Computed values

Compound; Symmetry; Case; Functional; Remark; Volume per atom [Å^3/atom]; experimental value
Sc4CSeS2; Fmmm; -; DFT-r2SCAN; -; 17.3; -
PtBi2; C2/m, No. 12; -; SevenNet-l3i5 (machine-learned potential); -; 26.6; PtBi2 (Pa-3): volume 25.09 Å³/atom (diffraction)
Zr2Mo3Ni; R-3m, No. 166; -; DFT-PBEsol; -; 16.7; -
HfZr2Pt4Ge2Si2; Immm; -; SOGGA; -; 16.2; -
SbAs3Te6; P21/m, No. 11; -; DFT-PBEsol; doubtful: it relaxed to a cell whose proportions differ from the given one's by over 8%; 29.7; -
K2CeAg2S4; C2/m, No. 12; -1.5% uniaxial strain parallel to [001]; PET-OMat-S+D3(BJ) (machine-learned potential); -; 23.5; -
Pb2ScBiO6; Fm-3m, No. 225; -; DFT (LDA); -; 13.5; -
TaMoRuIr5; Pmm2, No. 25; -; SevenNet-0 (machine-learned potential); -; 15.0; -
CaTiIrAl; P4/nmm, No. 129; -0.5% (110) biaxial strain; DFT-r2SCAN; -; 17.2; -
CuInF4; P-43m, No. 215; under an applied pressure of 4 GPa; PET-OMat-S (machine-learned potential); -; 16.2; -
CrTa4NbB6; P2/m; -; DFT-PBEsol; -; 11.4; -
Ta7Mo; P4/mmm; +1% biaxial strain in the (001) plane; DFT-PBEsol; -; 17.5; -
ordered In0.25Ga0.75As0.75P0.25; R3m, No. 160; -; DFT-r2SCAN; -; 23.5; -
fluorite-type SnO2; -; -; DFT-HSE06; -; 10.8; SnO2 (P42/mnm): volume 11.92 Å³/atom (diffraction)
SrMoS3; Pm-3m, No. 221; under an applied pressure of 3 GPa; r2SCAN+SOC; -; 20.8; -
TaMo3Ir2Co2; Fmm2, No. 42; -; DFT-HSE06; -; 13.9; -
OsCl4; Cmmm, No. 65; +2% (001) biaxial strain; BEEF-vdW; -; 27.6; -
VNb; Pmm2; -; DFT-PBEsol; -; 15.3; -
NaCl-type HgO; -; under an applied pressure of 4 GPa; AM05; -; 13.9; HgO (Imm2) at ambient pressure: volume 16.13 Å³/atom (diffraction)
Ba2MnP2O8; C2/m; -1.6% biaxial strain in the (001) plane; HISS; -; 16.0; unstrained Ba2MnP2O8 (P21/c): volume 14.89 Å³/atom (diffraction)
RbIn3I4; Cmmm; -; SevenNet-0 (machine-learned potential); -; 47.6; -
Sr3As2; Immm, No. 71; -; PET-OMat-S (machine-learned potential); -; 40.8; -
Cu2ZnVS4; I-4, No. 82; -; DFT-r2SCAN; -; 18.4; -
Pt3In7; Im-3m, No. 229; -; MACE-MPA-0 (machine-learned potential); -; 22.0; volume 20.95 Å³/atom (293 K, diffraction)
Pb7SnS8; Fm-3m; -; MACE-MPA-0 (machine-learned potential); -; 27.0; -
FeCoSi; Pnma, No. 62; +1.2% (010) biaxial strain; MACE-MPA-0 (machine-learned potential); -; 11.2; -
KNaMnCl6; P312, No. 149; -; r2SCAN+rVV10; -; 27.1; -
Mo2NbSnS8; Amm2, No. 38; -1.6% uniaxial strain parallel to [001]; rVV10; -; 20.3; -
BaMgCu; P4/nmm, No. 129; +1% (001) biaxial strain; DFT-r2SCAN; -; 30.4; -
Ba2CaMgCd2Sb2As2; Cm, No. 8; -; PET-MAD-S 1.6 (machine-learned potential); -; 29.7; -
Ba2MnNiAs2N; P1, No. 1; parallel spins; DFT-r2SCAN; doubtful; 22.0; -
Ru6In5Sn; Cmmm, No. 65; -2% (001) biaxial strain; DFT-r2SCAN; -; 16.2; -